Simulation summary

When CsCl-type ZrRu is calculated with DFT-r2SCAN, the volume is 17.3 Å³ per atom. Measurements on it find a volume of 17.21 Å³/atom (diffraction). When Mg2CdHgTe4 (space group Cm) (-1% biaxial strain in the (010) plane) is calculated with DFT-PBE, the volume is 35.1 Å³ per atom. We ran RPBE on SnZnTe2 (space group R-3m) (at 4 GPa) and found that its volume is 27.0 Å³ per atom. We ran r²SCAN+rVV10 on BaPb3Al2Ta2O12 (space group I4mm) and found that its volume is 12.3 Å³ per atom. When In5GaPAs5 (space group P3m1) (+1.5% biaxial strain in the (0001) plane) is calculated with DFT-PBEsol, the volume is 27.4 Å³ per atom. When In2O3 (space group P-4m2) is calculated with r²SCAN+D4, the volume is 14.0 Å³ per atom. When In2O3 (R-3c) is measured, the volume is 12.61 Å³/atom (diffraction). When V2O5 (space group I4/mmm) is calculated with PET-MAD-S 1.6 (machine-learned potential), the volume is 15.2 Å³ per atom. Experimentally, V2O5 (Pmmn) has a volume of 12.80 Å³/atom (292 K, diffraction). When MgCdZn3S5 (space group R3m) is calculated with DFT-PBEsol, the volume is 20.9 Å³ per atom. We ran DFT-PBEsol on TiSi (space group Cmmm) and found that its volume is 14.1 Å³ per atom. We ran PET-MAD-S 1.6+D3(BJ) (machine-learned potential) on In2Al2P3Sb (space group Amm2) (Imm2 order) and found that its volume is 24.7 Å³ per atom. We ran DFT-PBE on Nb3W3C5 (space group Cm) (+2.4% uniaxial strain along [100]) and found that its volume is 11.9 Å³ per atom. When NiSi (space group Pmmn) is calculated with DFT (LDA), the volume is 11.1 Å³ per atom. Experimentally, NiSi (Pnma) has a volume of 12.09 Å³/atom (diffraction). When CaSrZrSnO6 (space group P4/mmm) is calculated with DFT-PBE, the volume is 14.1 Å³ per atom. We ran WC on dhcp Al and found that its volume is 16.3 Å³ per atom. In the lab, Al (Fm-3m) shows a volume of 16.41 Å³/atom (diffraction). When GeTeO4 (space group Cmmm) (at 5 GPa) is calculated with DFT-PBEsol, the volume is 11.6 Å³ per atom. We ran DFT-r2SCAN on Cd2HgS2Se (space group Cm) and found that its volume is 26.7 Å³ per atom.